DFT results

Compound	Symmetry	System	Functional	Remark	Result	lab value
Li2O (lithium oxide)	No. 166	point defect N_O, under +2% of biaxial strain in the (111) plane, 25% N	r2SCAN	-	total magnetic moment per cell 1 μ_B; largest on-site spin moment 0.552 μ_B	-
ZnGeN2	R3m	-	LDA	doubtful: it includes the strain energy of another functional's geometry	ΔH_f -0.36 eV per atom	-
Si5C	No. 119	point defect B_C, 1 in 5	GFN1-xTB (tight binding)	-	D(E) averaged from about 0.4 eV below to about 0.4 eV above E_F 0.183 states/eV per atom	-
SnSi2O6	No. 5	point defect Ga_Sn, 1 in 4	PBE	-	unit cell dimension a 9.325 angstrom; b-axis length 4.975 angstrom; cell length c 5.735 angstrom; average distance from the impurity site to the 4 nearest atoms 1.847 angstrom; change in average atomic volume -0.697 %	-
BaScGeH	No. 187	point defect Sr_Ba, 1 in 8	r2SCAN	-	calculated largest energy gap near the Fermi level 0.202 eV; calculated energy gap between occupied and unoccupied states 0.202 eV	-
HfTaS2Te2	No. 10	two-dimensional crystal, 1 layer	LDA	doubtful: it includes the strain energy of another functional's geometry	ΔH_f -0.91 eV per atom	-
Td-WSe2	No. 31	-	PBE+D3(BJ)	-	calculated band gap 0.00 eV	WSe2 (phase not stated): band gap = 1.2 eV (multilayer, approximate)
rutile GeO2(001) slab	-	5.8 Å film	PBE	-	surface energy γ 0.93 J/m²	-
Hf2Zr2CN3	No. 160	point defect Bi_Zr (next to 3 C and 3 N), 1 in 8	PBEsol	-	D(E) averaged from about 0.4 eV below to about 0.4 eV above E_F 0.275 states/eV per atom	-
PtSnS (platinum tin sulfide)	No. 198	-	PBEsol	-	calculated largest energy gap near the Fermi level 0.660 eV; calculated energy gap between occupied and unoccupied states 0.660 eV	-
intermetallic Ag2In3(0001) slab	No. 164	11.7 Å film	LDA	-	vacuum work function 4.32 eV	-
theta-Al2O3	No. 12	-	PET-MAD-S 1.6+D3(BJ) (machine-learned potential)	-	average volume per atom 9.3 Å^3/atom	volume = 9.37 Å³/atom (diffraction)
rhombohedral GeTe(11-20) slab	-	4.2 Å film	HSEsol	-	calculated band gap 0.81 eV	bulk GeTe (R3m): optical gap = 0.8 eV (crystalline, approximate absorption edge, probably Burstein-shifted above the true gap)
2H-MoSe2	No. 194	neutral point defect V_Mo, under +3.6% of biaxial strain in the (0001) plane, 24-atom cell	rev-vdW-DF2	doubtful	total magnetic moment per cell 0.335 μ_B; largest on-site spin moment 0.079 μ_B	-
Ge5Si	No. 8	point defect P_Si, under +1.5% of biaxial strain in the (11-20) plane ({110} on the underlying cubic axes), 1 in 4	LDA	doubtful: it includes the strain energy of another functional's geometry	substitution energy E_sub 0.23 eV	-
BaHCl	-	(100) thin film, about 9 Å thick, with Pb for the outermost Ba	PBEsol	-	E_vac − E_VBM 4.97 eV	-